crystal  symmetry  system  theory  remark  result  observed
HZO  No. 115  under biaxial strain of +1.6% in the (110) plane, other dimensions fixed  PBEsol  -  frequency of the lowest Γ-point optical mode (negative values denote imaginary frequencies) 51.24 cm-1; ε∞ (isotropic average) 5.332  -
tungsten molybdenum selenide WMoSe₄  No. 187  (0001)-plane biaxial strain: -1.2%  GW (G0W0@PBE)  -  theoretical smallest valence-to-conduction band gap at the same k-point 1.891 eV  unstrained WMoSe4 (alloy, P63/mmc): smallest direct gap 1.56 eV (optical absorption at room temperature)
monoclinic InSe  C2/m  -  PBE+D3(BJ)  -  volume per atom 25.9 Å³/atom  -
Li₂AuAgSn₂ intermetallic  No. 187  -  LDA  -  near-Fermi-level density of states (DOS, window half-width ≈ 0.2 eV) 0.266 states/eV per atom  -
L10 AuAg  P4/mmm  +1% biaxial strain in the (100) plane  SevenNet-l3i5 (machine-learned potential)  -  volume per atom 18.2 Å³/atom  -
cobalt nickel silicide Co₂Ni₃Si₁₀  No. 166  -  MACE-MPA-0 (machine-learned potential)  -  ΔEf -0.42 eV per atom  -
MnCo intermetallic  No. 187  +3% [0001] uniaxial strain, lateral dimensions fixed  r2SCAN  -  mean distance to the closest neighbouring atom 2.441 Å; smallest first-neighbour distance of manganese 2.441 Å; d_max from Mn to its first coordination shell 2.460 Å  -
Al₃Ni₂ intermetallic  No. 166  -  r2SCAN  -  near-Fermi-level density of states (DOS, window half-width ≈ 0.2 eV) 0.591 states/eV per atom  -
Mn₃Al intermetallic  No. 225  -  PBE  not the ground state  a-axis length 5.712 Å; theoretical density 6.837 g/cm3; mean distance to the closest neighbouring atom 2.473 Å  Mn3Al (Fm-3m): a = 5.79 Å (film, 50 nm, X-ray diffraction)
Sn₂HfS₄Se₂  -  freestanding sheet, both in-plane lattice constants changed by -1.2%  PBE  doubtful  conduction band minimum below the vacuum level 5.64 eV  -
manganese chromium cobalt boride MnCr₂CoB₂  No. 8  -  PET-OMat-S (machine-learned potential)  -  frequency of the lowest Γ-point optical mode (negative values denote imaginary frequencies) 176.3 cm-1  -
delta-hafnium mononitride  -  (001)-plane biaxial strain: +1.5%  revPBE  -  near-Fermi-level density of states (DOS, window half-width ≈ 0.2 eV) 0.321 states/eV per atom; mean Fermi speed 10.30 10⁵ m/s  -
SnSiO₄  No. 4  under biaxial strain of +3% in the (001) plane, other dimensions fixed  HSE06@PBE  -  theoretical smallest valence-to-conduction band gap at the same k-point 4.966 eV  -
Ag2Co7Sn3  P3m1  -  PBEsol  -  volume per atom 13.9 Å³/atom  -
Zn2Sn3O8  C2/m  at 3 GPa  PBE+D3(BJ)  -  conduction-band effective mass 0.21 m_0  -
gallium indium antimonide GaInSb₂  No. 12  -  r2SCAN  without LO-TO splitting  top zone-centre optical mode 138 cm-1  -
tungsten vanadium chromium nitride W₂VCrN₄  No. 25  uniaxial [100] strain of +2%  PBE  -  d_max from N to its first coordination shell 2.158 Å; mean transverse normal strain -0.465 %  -
tantalum tungsten molybdenum carbide Ta₂WMo₂C₅  No. 156  (0001)-plane biaxial strain: +2%  PBEsol  -  a-axis length 3.000 Å; lattice parameter c 14.08 Å; theoretical density 12.07 g/cm3; mean distance to the closest neighbouring atom 2.212 Å; smallest first-neighbour distance of carbon 2.186 Å; d_max from C to its first coordination shell 2.292 Å  -
In₆TeSe₂S₃  No. 8  uniaxial [100] strain of -1.2%  PET-MAD-S 1.6+D3(BJ) (machine-learned potential)  -  ΔE vs. the undeformed cell 0.755 meV per atom; uniaxial tensile stress (negative in compression) -0.705 GPa  -
Ni₂In₃ intermetallic  No. 164  using the Pd₂In₃ cell parameters  PBE  -  near-Fermi-level density of states (DOS, window half-width ≈ 0.2 eV) 0.373 states/eV per atom  -
Sr2Nb2O7  Cmc21  -1% biaxial strain in the (100) plane  r2SCAN  -  a-axis length 3.988 Å; lattice parameter b 26.63 Å; lattice parameter c 5.680 Å; theoretical density 5.209 g/cm3; mean distance to the closest neighbouring atom 2.012 Å; smallest first-neighbour distance of niobium 1.816 Å  Sr2Nb2O7 (Cmc21): a = 3.933, b = 26.726, c = 5.683 Å (diffraction, on the paper's own axes); unstrained Sr2Nb2O7 (Cmc21): density 5.206 g/cm³ (from XRD lattice parameters)
thallium(I) fluoride  No. 225  -  PBE  -  theoretical density 8.082 g/cm3; mean distance to the closest neighbouring atom 2.842 Å; a-axis length 5.683 Å; average nearest-neighbor distance at the 6-coordinate F site 2.842 Å  TlF (α): density 8.36 g/cm³
scandium molybdenum aluminum carbide Sc₂Mo₄Al₃C₃  No. 63  under biaxial strain of +1.6% in the (001) plane, other dimensions fixed  LDA  -  near-Fermi-level density of states (DOS, window half-width ≈ 0.4 eV) 0.592 states/eV per atom  -
Li8PbO6  R-3  +2.25% shear strain between [1-100] and [0001]  HSE06@PBE  -  theoretical bandgap 4.06 eV  -